Calculated properties

PBE0 gives ordered AlSe0.75S0.25 (P3m1, no. 156) a calculated smallest direct gap of 3.768 eV. DFT (PBEsol) gives Ca2H3O6P (P-62m, no. 189) a calculated smallest direct gap of 1.289 eV. DFT (PBE) predicts that a sheet of titanium tin sulfide (TiSnS4) (on the lattice of ZrSnS4) has a calculated smallest direct gap of 0.693 eV. r2SCAN meta-GGA predicts that wurtzite InSb (P63mc) has a calculated smallest direct gap of 0.153 eV. In experiments on InSb (zincblende, F-43m), the band gap is 0.18 eV (298 K). DFT (PBE) gives ordered Zr0.5Hf0.5O2 (Pmc2_1, no. 26) a calculated smallest direct gap of 4.448 eV. PBE0@PBE gives Cl9Rb3Sb2 (P321, no. 150) a calculated smallest direct gap of 3.784 eV. DFT-LDA gives O8SiZr3 (Amm2, no. 38) (on the lattice of Zr3TiO8) a calculated smallest direct gap of 3.252 eV. HSE06@PBE gives ordered GaTe0.5Se0.5 (P3m1, no. 156) a calculated smallest direct gap of 0.970 eV. As measured, GaTe0.5Se0.5 (alloy, monoclinic, C2/m) has a band gap of 1.8 eV (nanostructure, photoluminescence). DFT (PBE) gives strontium calcium titanium oxide (SrCaTi2O6) (P4/mmm, no. 123) a calculated smallest direct gap of 2.092 eV. PBE0@PBE gives cadmium zinc tin oxide (CdZnSn2O6) (R3, no. 146) a calculated smallest direct gap of 3.711 eV. HSE06@PBE predicts that CGe2O6 (C2, no. 5) (+1.6% biaxial strain in the (001) plane) has a calculated smallest direct gap of 5.698 eV. vdW-DF-cx gives ordered CdI1.5Cl0.5 (R-3m, no. 166) a calculated smallest direct gap of 1.897 eV. DFT (PBEsol) gives NaS3Sb (R3c, no. 161) a calculated smallest direct gap of 0.378 eV. GW (G0W0@PBE) predicts that indium gallium nitride (InGa2N3) (I-4m2, no. 119) (-1% uniaxial strain along [001]) has a calculated smallest direct gap of 1.488 eV. WC predicts that 3C-AlN has a calculated smallest direct gap of 4.159 eV. Experiment gives AlN (F-43m) a smallest direct gap of 5.93 eV (film, spectroscopic ellipsometry). HSEsol gives Ge2SnTe3 (P-3m1, no. 164) (+2% biaxial strain in the (0001) plane) a calculated smallest direct gap of 0.379 eV. HSE06@PBE gives gallium aluminum nitride (Ga2AlN3) (P3m1, no. 156) (at 3 GPa) a calculated smallest direct gap of 3.562 eV. In the lab, Ga2AlN3 (alloy, P63mc) shows a band gap of 4.09 eV (film, photoluminescence peak). PBE0 predicts that aluminum indium gallium oxide (AlInGa2O6) (R3, no. 146) (on the lattice of ScInGa2O6) has a calculated smallest direct gap of 4.640 eV. GW (G0W0@PBE) predicts that 4H-CSi (at 4 GPa) has a calculated smallest direct gap of 4.346 eV. Experimentally, CSi (3C, F-43m) at ambient pressure has a smallest direct gap of 6.0 eV (298 K). TPSS predicts that SSeW (R3m, no. 160) has a calculated smallest direct gap of 1.835 eV. In the lab, SSeW (alloy, P63/mmc) shows an optical gap of 1.77 eV (1 layer, micro-photoluminescence peak). PBE+D3(BJ) predicts that Na2Sb2Se3Te (Pm, no. 6) (-2% biaxial strain in the (001) plane) has a calculated smallest direct gap of 1.127 eV. HSE06@PBE predicts that ordered Cd0.5Hg0.5S (P-4m2, no. 115) has a calculated smallest direct gap of 1.187 eV. HSEsol gives Ba3Ti2SnO9 (Cm) a calculated smallest direct gap of 4.096 eV. DFT (PBEsol) predicts that scandium indium gallium oxide (ScInGa2O6) (R3, no. 146) (+1% uniaxial strain along [1-100]) has a calculated smallest direct gap of 2.917 eV.